DFT results

PbCN2 (Pnma, no. 62), boron incorporated on the carbon sublattice by the study of a defect in HSE06 (in r2SCAN+rVV10's lattice) → defect's donor level by HSE06, below the conduction-band bottom 2.20 eV, defect's acceptor level by HSE06, above the valence-band top 0.41 eV, defect's deepest level by HSE06, from the nearer band edge 0.41 eV
Mg3CdS4 (P-43m, no. 215) by DFT (r2SCAN) → volume 23.2 Å³/atom
Zr4RhCd (P4/mmm, no. 123) by DFT (r2SCAN) → magnetic moment 0.00 μB/atom
GdCdIn2 (110) surface (Cmcm, no. 63) by DFT (r2SCAN) → adsorption energy of whole H2 in r2SCAN -0.05 eV
CdAl2Br8 (Pc) by r2SCAN+rVV10 → bulk modulus 13 GPa
MgCdSi2As4 (I-4), interstitial C by the study of a defect in DD-RSH-CAM (with r2SCAN's lattice and size correction) → defect's donor level by DD-RSH-CAM, below the conduction-band bottom 1.18 eV, defect's acceptor level by DD-RSH-CAM, above the valence-band top 1.44 eV, defect's deepest level by DD-RSH-CAM, from the nearer band edge 0.76 eV
NaGaGe2O6 clinopyroxene, neutral missing oxygen atom, under oxygen-rich conditions by hybrid DFT (HSE06) → formation energy 3.53 eV
SrCa4O5 (C2/m, no. 12), sodium incorporated on the calcium sublattice by the study of a defect in DD-RSH-CAM (with r2SCAN's lattice and size correction) → defect's donor level by DD-RSH-CAM, below the conduction-band bottom 6.10 eV, defect's acceptor level by DD-RSH-CAM, above the valence-band top 1.73 eV, defect's deepest level by DD-RSH-CAM, from the nearer band edge 1.73 eV
CdZnSeS (I212121, no. 24) by the study of doping limits (r2SCAN, against HSE06's band edges) → p-type doping limit above the valence-band top -0.23 eV, n-type doping limit below the conduction-band bottom -0.54 eV
SrRh2Ga3 (P6/mmm, no. 191) by DFT (r2SCAN) → shear modulus 42 GPa, Young's modulus 111 GPa
Gd2GeBr2 (P-3m1, no. 164) by r2SCAN+rVV10 → magnetic moment 0.00 μB/atom
La2CoIrO6 (P21/c) by hybrid DFT (HSE06) (remark: the magnetic order is undecided) → largest atomic moment 2.62 μB, magnetisation 0.37 T, lead of parallel spins over the best other order 1 meV per magnetic atom
Ag2HgGeS4 (Pc) by DFT (r2SCAN) → density 5.53 g/cm³, energy above competing phases -9 meV/atom, cohesive energy 3.04 eV/atom [experimental value: Ag2HgGeS4 (orthorhombic): density 5.629 g/cm³ (X-ray density)]
Bi2MnScO6 (C2/c, no. 15) by r2SCAN+U → bulk modulus 96 GPa
CuZr4S8 (F-43m) by DFT (r2SCAN) → density 4.02 g/cm³, energy above competing phases -4 meV/atom, cohesive energy 5.52 eV/atom, states at Fermi level 0.28 per eV per atom
Li2ZnF4 (P4122) by PBE0 → formation energy -2.83 eV/atom
CuGa2AsTe2 (I-4m2, no. 119), neutral missing copper atom, under copper-rich conditions by DFT (r2SCAN) → formation energy 0.11 eV
Sc4SbTe3 (P63/mmc) by DFT (r2SCAN) → bulk modulus 68 GPa
Zr10Al3Sb3 (P-62m, no. 189) by DFT (PBEsol) → formation energy -0.61 eV/atom
Tl2Cu2SnTe4 (Ibam) by hybrid DFT (HSE06) → calculated band gap 0.00 eV
Ti3SiN2 (P63/mmc), interstitial H by DFT (r2SCAN) → binding energy of one added H atom -0.69 eV, volume that one added H atom takes up 1.7 Å³, change of the cell's net moment with one H atom added 0.00 μB
Ca23NiGe4O32 (Cmmm) by hybrid DFT (HSE06) → formation energy -2.71 eV/atom
vacancy-ordered double perovskite Tl2ZrCl6 by hybrid DFT (HSE06) → calculated band gap 4.52 eV
SiSeS (P21/c), interstitial K by r2SCAN+rVV10, against HSE06's band edges → defect's donor level, below the conduction-band bottom 0.78 eV, defect's acceptor level, above the valence-band top 2.92 eV, defect's deepest level, from the nearer band edge 0.78 eV
Y2Tc3Al (R-3m), (0001) surface by RPBE → adsorption energy of H by RPBE -0.40 eV, adsorption energy of S by RPBE -2.86 eV, adsorption energy of H less that of S by RPBE 2.46 eV
Sc15OsMo8O48 (Fmm2) by DFT (r2SCAN) (remark: the magnetic order is undecided) → magnetic moment 0.01 μB/atom
ilmenite-type LiTaO3 by hybrid DFT (HSE06) → formation energy -2.76 eV/atom [experimental value: LiTaO3 (rhombohedral, R3c): formation enthalpy -1416 kJ/mol (powder, 298 K, oxide melt solution calorimetry with thermochemical cycle)]
Ca8Fe5Al3O20 (P1, no. 1) by r2SCAN+U → magnetic moment 0.00 μB/atom
Mg2HfO4 (C2/m, no. 12) by a hybrid's calculation of manganese's light (HSE06 ΔSCF on r2SCAN+U's structure, scaled to measurement) → energy of Mn²⁺'s emission 1.704 eV
La6As5Se (C2/m) by DFT (r2SCAN) → bulk modulus 71 GPa
SrPrCuSe3 (Pnma, no. 62) by the study of doping limits (r2SCAN, against HSE06's band edges) → n-type doping limit below the conduction-band bottom 0.36 eV, p-type doping limit above the valence-band top 0.36 eV
famatinite Cu3SbS4 (I-42m) by r2SCAN+rVV10 → volume 19.1 Å³/atom [experimental value: volume 19.55 Å³/atom (diffraction)]